Computed values

Formula, Symmetry, Case, Functional, Remark, Result, lab value
monoclinic SrSn₃S₄, Pm, -, r2SCAN+rVV10, -, energy of formation -0.98 eV/atom, -
ZnSiAsP, I212121, -, "PBEsol, with HSE06's band energies", -, "acoustic phonons' share of the electrons' resistance, to the nearest 5% 15 %; momentum relaxation time of electrons 82 fs; electron mobility from full matrix elements, along the best axis 520 cm²/(V s); size of the Seebeck coefficient with 10¹⁸ electrons per cm³, by that model 390 μV/K; electrons' density-of-states mass on HSE06's bands 0.69 mₑ; weighted electron mobility, the mobility times the density-of-states mass to the power 3/2 200 cm²/(V s)", -
Sc3Zr5N8, R-3m, -, r²SCAN, -, "spread of the superconducting gap over the Fermi surface in r2SCAN, with any correction for spin-orbit coupling 42 %; London penetration depth without defects in r2SCAN, with any correction for spin-orbit coupling 38 nm; coherence length without defects in r2SCAN, with any correction for spin-orbit coupling 116 nm; product of λ and the phonons' mean square energy in r2SCAN, with any correction for spin-orbit coupling 1147 meV²; logarithmic mean energy of the phonons that couple in r2SCAN, with any correction for spin-orbit coupling 35.8 meV; thermodynamic critical field at 0 K 58 mT", -
orthorhombic CuHgSeI, Pna2₁, -, r2SCAN+rVV10, -, change of the mean refractive index with pressure 8.12 10⁻³ per GPa; largest stress-optic coefficient 43.9 per TPa; largest acousto-optic figure of merit for longitudinal sound 23.80 10⁻¹⁵ s³/kg; largest Brillouin figure n⁷p²/ρv 461.8 10⁻⁹ m² s/kg, -
orthorhombic BeB₂C₂, Pmmn, -, HSE, -, computed band gap 1.10 eV, -
CdI2-type SiS₂, -, -, HSE06+D3, -, computed band gap 2.23 eV, -
rhombohedral CaZnTeSe, R3m, -, DD-RSH-CAM with spin-orbit coupling, -, computed band gap 2.81 eV, -
rhombohedral Ba₄Sn₉Bi₃, R3m, -, r2SCAN+rVV10, -, net moment 0.00 μB/atom, -
Ag25Bi3O18, P-3, -, r2SCAN+rVV10, -, density 8.38 g/cm³; energy above competing phases -6 meV/atom; cohesive energy 3.37 eV/atom, -
orthorhombic La₃AlO₆, Cmc2₁, -, Boltzmann equation in r2SCAN, -, "share of the lattice thermal conductivity that is tunnelling between modes at 300 K by the Boltzmann equation in r2SCAN 12.51 %; ratio of the lattice thermal conductivity in r2SCAN at 300 K in the best direction to that in the worst 1.84; lattice thermal conductivity in r2SCAN at 300 K in the worst direction 2.26 W/(m K); mean width of the phonons, as a share of their frequency, in r2SCAN at 300 K 2.5 %; mean lattice thermal conductivity at 300 K by the Boltzmann equation in r2SCAN 3.09 W/(m K)", -
rhombohedral Li₃BiS₃, R-3, -, HSE, -, lattice thermal conductivity in its best direction at 300 K by the Boltzmann equation in HSE06 1.76 W/(m K), -
spinel ZnGa₂O₄, -, -, "HSE06, on the structure from r2SCAN", -, electronic permittivity in HSE06 3.65, "electronic permittivity = 3.78 (single crystal, infrared ellipsometry)"
rhombohedral Sc₂Cu₁₇, R-3m, -, r²SCAN, -, shear modulus 46 GPa; Young's modulus 125 GPa, -
Nd3AuO, Cmcm, -, Boltzmann equation in r2SCAN, "without scattering by electrons; metallic, and in good metals electrons carry most of the heat; the lattice part leaves out scattering by electrons, so may be too high", ratio of the best direction's lattice thermal conductivity to the worst's at 300 K by the Boltzmann equation in r2SCAN 1.95; lattice thermal conductivity in its worst direction at 300 K by the Boltzmann equation in r2SCAN 1.25 W/(m K); mean lattice thermal conductivity in r2SCAN at 300 K 1.7 W/(m K), -
cubic Cr₄SiSe₈, F-43m, -, r²SCAN, -, volume 21.7 Å³/atom, -
orthorhombic ThCo₂Ni₃(221) surface, Cmmm, -, r²SCAN, -, surface energy 2.05 J/m2, -
monoclinic Y₆C₂N(10-1) surface, C2/m, -, r2SCAN+rVV10, -, work function 3.28 eV, -
orthorhombic CaIrB, Cmce, -, G₀W₀@r2SCAN, -, lifetime of electrons at 2 eV by G0W0 5.7 fs; inelastic mean free path of electrons at 2 eV by G0W0 2.08 nm; inelastic mean free path of electrons at 5 eV by G0W0 0.5 nm; lifetime of holes at 2 eV by G0W0 7.5 fs; inelastic mean free path of holes at 2 eV by G0W0 1.4 nm, -
Sc4CoPt, I422, (321) surface, r²SCAN, -, surface energy 1.46 J/m2, -
B2 CoAl, -, -, r2SCAN+rVV10, -, energy of formation -0.53 eV/atom, formation enthalpy = -26.4 kcal/mol (CsCl type)
monoclinic Sc₃Te₂Se₂, C2/m, -, r2SCAN+rVV10, -, net moment 0.00 μB/atom, -
monoclinic CuAlSeS, Cc, "temperature: 600, carriers: holes, doping: 19", "AMSET, without screening, in r2SCAN with spin-orbit coupling", -, mobility of holes at 600 K by AMSET 11 cm²/(V s); Seebeck coefficient with 10¹⁹ holes per cm³ at 600 K by AMSET 440 μV/K; peak power factor with holes at 600 K by AMSET 8.3 μW/(cm K²), -
Ti3PbO, Cmcm, -, r²SCAN, -, largest atomic moment 0.45 μB; magnetisation 0.00 T; size of the spin polarisation at Fermi level 0.00 %; lead of parallel spins over the best other order -10 meV per magnetic atom, -
W3TeO12, P1, temperature: 300, GGA-PBEsol, -, lattice thermal conductivity in its best direction at 300 K by the Boltzmann equation in PBEsol 9.91 W/(m K); mean lattice thermal conductivity with one isotope of each element at 300 K by the Boltzmann equation in PBEsol 9.03 W/(m K); share of the heat-carrying phonons' scattering that is by four-phonon collisions at 300 K by the Boltzmann equation in PBEsol 5.5 %; free path beyond which half of the heat is carried at 300 K by the Boltzmann equation in PBEsol 22.2 nm; lattice thermal conductivity along a at 300 K by the Boltzmann equation in PBEsol 8.81 W/(m K); lattice thermal conductivity along b at 300 K by the Boltzmann equation in PBEsol 9.67 W/(m K), -